| Compound | Symmetry | System | Theory | a [Å] | b-axis lattice constant [Å] | Cell parameter along the c axis [Å] | measured |
|---|---|---|---|---|---|---|---|
| TaIrSi | Pnma | b is the shortest and c the longest lattice vector | r2SCAN | 6.400 | 3.781 | 7.276 | a = 6.381, b = 3.787, c = 7.268 Å (diffraction, on the paper's own axes) |